First-principles data

| crystal | space group | system | theory | remark | result | experimental value |
|---|---|---|---|---|---|---|
| In2CO | R3m | (11-20) surface, 5.5 Å film | DFT (PBE) | doubtful | vacuum work function 4.69 eV | - |
| orthorhombic ordered NbAs₀.₅P₀.₅ | Imm2 | - | DFT (PBEsol) | - | D(E) averaged from about 0.4 eV below to about 0.4 eV above E_F 0.274 states/eV per atom | - |
| Cs2SnBr3I3 | Fmm2 | - | PET-OMAD-S (machine-learned potential) | - | mean atomic volume 39.3 Å³/atom | - |
| TiBiRu2O6 | R3 | - | DFT (PBE) | - | mean atomic volume 12.0 Å³/atom | - |
| cubic ordered Al₀.₂₅Ga₀.₇₅P | P4̄3m | - | PBE0@PBE | - | theoretical band gap 2.92 eV | - |
| rhombohedral BiSSe₂Y | R3m | 2D form, 1 layer thick | PET-OMat-S+D3(BJ) (machine-learned potential) | - | cleavage energy 0.36 J m⁻² | - |
| MnP₂Se₆Sn | - | 2D form | HSE06 hybrid DFT | - | maximum atom-resolved spin moment 4.362 μ_B | - |
| O₂Ti-II(100) slab | - | t_film = 9.2 Å | HSE03 | - | theoretical lowest direct bandgap 3.579 eV | bulk O2Ti (anatase, I41/amd): smallest direct gap 3.5 eV |
| cubic Cr₂NiO₄ | - | Cr_Ni⁰ defect, 28-atom simulation cell | WC | - | D(E) averaged from about 0.4 eV below to about 0.4 eV above E_F 0.543 states/eV per atom; spin polarization near the Fermi level 48.95 %; net magnetic moment of the simulation cell (spin only) 14.32 μ_B; maximum atom-resolved spin moment 3.123 μ_B | - |
| trigonal CSi(112̄0) slab | P3m1 | t_film = 7.7 Å | PET-MAD-S 1.6 (machine-learned potential) | - | surface formation energy 2.88 J m⁻² | CSi (phase not stated): mean surface energy 2.8 J/m² (ceramic) |
| thortveitite-type Cd₂O₇V₂ | - | - | r2SCAN meta-GGA | - | bulk modulus 95 GPa | - |
| rock-salt CaSe(110) slab | Fm3̄m | t_film = 10.5 Å | DFT (PBE) | - | theoretical lowest direct bandgap 1.720 eV | bulk CaSe (NaCl type, Fm-3m): smallest direct gap 4.9 eV (single crystal, 2 K, direct gap at X point) |
| monoclinic O₂Zr(001) slab | - | t_film = 7.8 Å | DFT (PBEsol) | - | surface formation energy 1.46 J m⁻² | O2Zr (monoclinic, P21/c): mean surface energy 2.9 J/m² (surface enthalpy, hydrated surface, averaged over facets, calorimetry on nanoparticles) |
| hexagonal PW(112̄0) slab | P6̄m2 | t_film = 6.4 Å | PW91 | - | theoretical band gap 0.00 eV | bulk PW (Pnma): band gap 0 eV (a metal, no gap) |
| monoclinic Cl₃Li₂Mo₆P₃ | Pm | 2D form, 1 layer thick | HSE06@PBE | doubtful | electron affinity (EA) 3.78 eV | - |
| Ge2Sb2Te5 | Cm | neutral Ge vacancy (site 1 of 2), 36-atom cell, from the pure elements | r2SCAN meta-GGA | doubtful: it includes the strain energy of another functional's geometry | E_f 0.35 eV | - |
| tetragonal SrC2 | I4/mmm | (110) surface, 14.6 Å film | r2SCAN meta-GGA | - | ionization potential 4.84 eV | - |
| In | Im-3m | (111) surface, 5.5 Å film | DFT (PBEsol) | doubtful | D(E) averaged from about 0.2 eV below to about 0.2 eV above E_F 0.584 states/eV per atom | - |
| In2AlGaO6 | Cm | - | DFT-LDA | doubtful | directionally averaged hole effective mass (harmonic mean) 8.227 mₑ | - |
| BiSbTe3 | Cm | - | PBE+D3(BJ) | - | mean atomic volume 32.5 Å³/atom | - |
| LaCuOSe | P4/nmm | neutral Cu-on-Se antisite, 32-atom cell, from the pure elements | DFT (PBE) | doubtful: it includes the strain energy of another functional's geometry | E_f 3.31 eV | - |
| orthorhombic CoNi₂Si₆(100) slab | Immm | t_film = 3.8 Å | r2SCAN meta-GGA | - | vacuum work function 4.68 eV | - |
| trigonal ordered In₀.₅Al₀.₅Sb(112̄0) slab | P3m1 | t_film = 9.1 Å | DFT (PBEsol) | doubtful: it includes the strain energy of another functional's geometry | surface formation energy 0.45 J m⁻² | - |
| tetragonal HfSiTe | P4/nmm | - | r2SCAN+D3(BJ) | - | unit-cell parameter a 3.639 angstrom; cell length c 9.895 angstrom | a = 3.67, c = 9.73 Å |